Simulation summary

| Compound | Space group | System | Method | Remark | Result | measured |
|---|---|---|---|---|---|---|
| AlCaSr2 | P4mm | - | HSE06 | without LO-TO splitting | highest zone-center phonon 190 cm-1 | - |
| L12 CuAu3 | - | - | MS1 | - | volume 15.6 Å³/atom | volume = 17.07 Å³/atom (diffraction) |
| NbZr3N4 | Pm-3m | lattice fixed to that of Ti3NbN4 | vdW-DF-cx | - | density of states within about 0.2 eV of the Fermi level 0.322 states/eV per atom | - |
| ordered Al0.8Ga0.2N | Immm | - | LDA | - | electron effective mass 0.52 m_e | - |
| ordered Ba1.5Sr0.5HfSe0.5S3.5 | P1 | - | MACE-MPA-0 (machine-learned potential) | - | volume 31.4 Å³/atom | - |
| LiNaTe | P-62m | - | PBEsol | - | static dielectric constant 10.7 | - |
| Pb3Si5 | Cm | - | PBEsol | - | shear modulus (Hill average) 29.63 GPa; Young's modulus (Hill average) 75.21 GPa; highest zone-centre vibration of the computed cell 466.9 cm⁻¹; Poisson's ratio (Hill average) 0.269; longitudinal speed of sound in a polycrystal 3.974 km/s; transverse speed of sound in a polycrystal 2.233 km/s | - |
| gallium vanadate | I-4 | P = 2 GPa | r2SCAN | without LO-TO splitting | highest zone-center phonon 940 cm-1 | - |
| Mg2Zn2STe3 | Pmm2 | +3% uniaxial strain along [100] | PBEsol | doubtful | static dielectric constant 10.3 | - |
| YMn2Ga2C | P4/mmm | -3% uniaxial strain along [100], other dimensions held | LDA | - | magnetic moment 0.26 μB/atom | - |
| ordered In0.4Ga0.6P0.6Sb0.4 | R3m | - | PBEsol | - | lowest optical phonon at the zone centre (negative if imaginary) 26.54 cm⁻¹ | - |
| BaB2SiO6 | R-3 | - | PBEsol | - | formation energy -2.78 eV/atom | - |
| CuPtCoTi | F-43m | - | MACE-MPA-0 (machine-learned potential) | - | volume 13.4 Å³/atom | - |
| HfBe5 | P6/mmm | - | WC | - | density of states within about 0.2 eV of the Fermi level 0.249 states/eV per atom | - |
| Ga2ScZr6P3 | C2/m | - | r2SCAN | - | density 5.606 g/cm³; mean distance to the nearest neighbour 2.628 Å; lattice constant a 6.178 Å; lattice constant b 10.67 Å; lattice constant c 7.682 Å; β of the conventional cell 105.3 ° | - |
| Na2ThP2 | P-3m1 | +3% uniaxial strain along [0001] | PBEsol | - | static dielectric constant 22.1 | - |
| Sn2CuSb | R-3m | lattice fixed to that of AuSn2Sb | PBEsol | - | resistivity from phonons at 300 K (in the basal plane) 29.23 μΩ cm; resistivity from phonons at 300 K (along c) 21.05 μΩ cm; electron-phonon coupling constant λ 1.332; electrons' mean free path at 300 K 3.968 nm | - |
| Cd3Se2S | Cmc2_1 | - | r2SCAN | - | mean distance from Se to its 4 nearest neighbours 2.655 Å | - |
| Fe3Pt3Sb2As | P-6 | on the lattice of Fe3Ni3Sb2As | MS0 | - | density of states within about 0.2 eV of the Fermi level 0.383 states/eV per atom; spin polarisation near the Fermi level 5.88 %; largest spin moment on one atom 2.513 μB | - |
| CaSr5O6 | C2/m | - | PBEsol | doubtful | electron effective mass 0.51 m_e | - |
| Co3ScB | Pm-3m | - | HSE06 | doubtful | formation energy -0.30 eV/atom | - |
| ZrAl2N2 | R-3m | - | r²SCAN+D3(BJ) | - | calculated band gap 0.00 eV | - |
| ordered Na0.5Li0.5AuPbTe2 | P2 | - | optB86b-vdW | - | formation energy -0.42 eV/atom | - |
| SnGeSiO6 | P312 | under biaxial strain of -4.5% in the (0001) plane | PBEsol | - | static dielectric constant 11.4 | - |